TiZrHf2Mg2O10 (Cm) / DFT-r2SCAN (remark: doubtful) / mh* (harmonic average over directions): 1.121 m_0
3R-WS2 / DFT-PBE / mh* (harmonic average over directions): 0.668 m_0; vs expt.: WS2 (single layer, P63/mmc): hole mass = 0.4 m_e (monolayer, film, 110 K, ARPES)
ordered Cs0.25Rb0.75H (Pm-3m) / DFT-r2SCAN / mh* (harmonic average over directions): 0.863 m_0 / Hill-averaged shear modulus GH: 7.98 GPa / VRH Young's modulus: 19.38 GPa / frequency of the highest optical mode at Γ in the computed cell: 604.6 cm-1 / mixing energy relative to RbH and CsH in the Fm-3m structure: 10.52 meV per atom / Poisson's ratio from the Hill-averaged bulk and shear moduli: 0.215
MnP2SnS6 (C2), isolated sheet, 1 monolayer / r2SCAN+rVV10 / mh* (harmonic average over directions): 0.712 m_0 / highest spin magnetic moment among all atomic sites: 4.379 μB
ordered Mg0.5Zn0.5F2 (I4_1md) / DFT-r2SCAN (remark: doubtful) / mh* (harmonic average over directions): 2.954 m_0
Sb2S3 (R-3m), isolated sheet, number of layers: 2 / PBE+D3(BJ) / mh* (harmonic average over directions): 0.808 m_0
HgMg5STe3Se2 (Cm) / DFT-PBE / mh* (harmonic average over directions): 0.408 m_0
Sc2AlInN4 (scandium aluminum indium nitride) (Cm) / DFT-PBE / mh* (harmonic average over directions): 0.504 m_0 / Hill-averaged shear modulus GH: 122.1 GPa / VRH Young's modulus: 302.6 GPa / frequency of the highest optical mode at Γ in the computed cell: 630.5 cm-1 / mixing energy relative to Sc3InN4 and Al3InN4 in the C2/m structure: 42.74 meV per atom / Poisson's ratio from the Hill-averaged bulk and shear moduli: 0.239